1. LaFe₂C₂ [I4/mmm, No. 139]: PBEsol minimum optical phonon frequency ω_min at the Γ point (imaginary modes negative) 105.0 cm⁻¹
2. HfZr₂ [P6̄m2, No. 187]: r2SCAN phonon-limited in-plane resistivity ρab at room temperature 45.95 uOhm cm, electron mean free path λ (300 K) 3.351 nm
3. Rb2KInI3Br [Pm]: PBEsol Voigt–Reuss–Hill shear modulus 5.87 GPa, isotropic Young's modulus in the Voigt–Reuss–Hill (VRH) scheme 15.36 GPa, maximum phonon frequency at Γ (simulation cell) 116.7 cm⁻¹, mixing energy relative to Rb₂KInBr₄ and Rb₂KInI₄ in the P2/m structure 3.036 meV/atom, VRH Poisson's ratio 0.308, polycrystalline P-wave velocity 2.362 km s⁻¹
4. MgTiRhIn [F4̄3m, No. 216]: mTASK me* 1.33 m_e
5. LiAuO₂ [Cmcm, No. 63]: HSE06 theoretical Eg (direct) 3.359 eV
6. C40 VSi2 [P6222]: MACE-MPA-0 (machine-learned potential) minimum optical phonon frequency ω_min at the Γ point (imaginary modes negative) 183.8 cm⁻¹
7. ordered KNa₀.₅Li₀.₅S₀.₅Se₀.₅ [Pmm2, No. 25], (100) plane strained biaxially by -1%: r2SCAN+D3(BJ) (remark: without LO-TO splitting) highest-frequency Γ mode without LO–TO splitting 315 cm⁻¹
8. CrCuTe₄ [P2/m, No. 10], (100) plane strained biaxially by +1.5%: PBEsol+DMFT largest local d moment surviving at long times in the paramagnet 3.432 μ_B, largest instantaneous d-shell moment m_inst 3.640 μ_B
9. TaNb₂CN₂ [Cm, No. 8]: PET-OMat-S (machine-learned potential) (remark: without LO-TO splitting) highest-frequency Γ mode without LO–TO splitting 637 cm⁻¹
10. Ca₂PF [Pmmn, No. 59]: r2SCAN theoretical Eg (direct) 1.452 eV
11. silicon dioxide (SiO₂) [I4̄2d, No. 122], +1% strain applied along the [110] axis: r2SCAN+D3(BJ) mean atomic volume 14.6 Å³/atom; vs measured: unstrained SiO2 (P3221): volume 12.56 Å³/atom (diffraction)
12. Cu₂PbTe₃ [Imm2, No. 44]: r2SCAN+SOC formation enthalpy -0.13 eV atom⁻¹
13. ZrNbP [I4/mmm]: r2SCAN+SOC theoretical bandgap 0.00 eV
14. tungsten diarsenide (WAs₂) [C2/m, No. 12], +2.4% biaxial strain parallel to (010), zero out-of-plane strain: PBEsol N(E) within ~0.2 eV of EF 0.435 states/eV per atom, total energy per atom referenced to zero strain 23.59 meV/atom, average in-plane normal stress (+ tensile, − compressive) 8.640 GPa
15. TaMoCN [R3m]: r2SCAN N(E) within ~0.2 eV of EF 0.346 states/eV per atom, mean magnitude of the group velocity on the Fermi surface 5.784 10⁵ m/s, free-carrier plasma energy averaged over all directions 5.577 eV, basal-plane Drude plasma energy ħω_p 6.602 eV, unscreened plasma frequency along c 2.472 eV, direction-averaged ρλ 10.07 10⁻¹⁶ Ω m²
16. FeIrSi₂ [P4/mmm, No. 123]: HSE06 θD from the mean sound velocity 407.9 K
17. Mn₃Sn [Pm3̄m, No. 221]: PBEsol+DMFT (remark: not the ground state) largest local d moment surviving at long times in the paramagnet 3.494 μ_B, largest instantaneous d-shell moment m_inst 3.650 μ_B
18. ordered Sn₀.₅Ge₀.₅O [P4/nmm, No. 129], +2% strain applied along the [100] axis: r2SCAN+rVV10 total energy per atom referenced to zero strain 0.256 meV/atom, σ (uniaxial, tension positive) 0.273 GPa
19. MgHg₅Se₄Te₂ [P3m1, No. 156], (0001) plane strained biaxially by +1%: r2SCAN mean atomic volume 31.4 Å³/atom
20. Rb₃LuCl₆ [R3̄, No. 148]: HSE06 (remark: without LO-TO splitting) highest-frequency Γ mode without LO–TO splitting 265 cm⁻¹
21. CaYSe₂ [P4/mmm, No. 123]: r2SCAN single-crystal elastic constant C13 19.02 GPa, single-crystal elastic constant C33 164.2 GPa, single-crystal elastic constant C44 31.31 GPa, VRH Poisson's ratio 0.237, polycrystalline P-wave velocity 5.118 km s⁻¹, polycrystalline shear wave velocity 3.003 km s⁻¹
22. Cu₂CdSiTeS₃ [Cm, No. 8]: PBEsol me* 0.15 m_e
23. Sr₂CaPbTe₄ [P2/m, No. 10], +1.5% strain applied along the [001] axis: HSE06 (remark: without LO-TO splitting) highest-frequency Γ mode without LO–TO splitting 174 cm⁻¹
24. CrNiAuPd [Pmmm]: optB88-vdW net spin moment 0.80 μB per atom